Calculated properties

Within PET-OMAD-S (machine-learned potential), Cs₂TlInCl₆ (P4/mmm) is found to have a bulk elastic modulus of 23 GPa. Within vdW-DF-C09, Ba₂CdO₃ (I4/mmm) is found to have a bulk elastic modulus of 76 GPa. TiCu₃Al (Cmcm) was studied in DFT-PBEsol, where its bulk elastic modulus equals 152 GPa. Fe2CrCSn (P4/mmm) was studied in DFT-HSE06 (remark: doubtful), where its bulk elastic modulus equals 75 GPa. Within MACE-MPA-0 (machine-learned potential), V₄MnRu (P4/mmm) is found to have a bulk elastic modulus of 252 GPa. MgCd (R3̄m) was studied in DFT-PBEsol, where its bulk elastic modulus equals 48 GPa. Si₅Ge₃Sn₂ (Cm) was studied in SevenNet-0 (machine-learned potential), where its bulk elastic modulus equals 58 GPa. CuCo₂Sn₂ (Pmma) was studied in PET-OMat-S (machine-learned potential), where its bulk elastic modulus equals 129 GPa. CuInTe₂ (R3m) was studied in DFT-PBEsol, where its bulk elastic modulus equals 49 GPa. Measurements on CuInTe2 (I-42d) find a bulk modulus of 36 GPa. PtSn (Pm3̄m) was studied in DFT-PBEsol, where its bulk elastic modulus equals 142 GPa. V₅W₂ (I4/mmm) was studied in PET-OMat-S (machine-learned potential), where its bulk elastic modulus equals 202 GPa. Within SevenNet-l3i5 (machine-learned potential), FeNi₄Zn₃ (P4/mmm) is found to have a bulk elastic modulus of 153 GPa. SrCoCdGa2 (P4/mmm) was studied in MACE-MPA-0 (machine-learned potential), where its bulk elastic modulus equals 63 GPa. MgCo₂BiO₆ (R3) was studied in PET-OMat-S (machine-learned potential), where its bulk elastic modulus equals 133 GPa. CdHg₃Se₄ (R3m) was studied in vdW-DF2, where its bulk elastic modulus equals 34 GPa. Within SevenNet-0 (machine-learned potential), Pb₂SnSTe₂ (I4/mmm) is found to have a bulk elastic modulus of 36 GPa.